compound; space group; case; observed; theory; atomic volume [Å³/atom]
In2AlSb3; P3m1; -; -; PET-MAD-S 1.6 (machine-learned potential); 33.1
tetragonal BaTiO3; -; +2% biaxial strain in the (110) plane; unstrained BaTiO3 (P4mm): volume 12.85 Å³/atom (diffraction); GGA-PBEsol; 13.1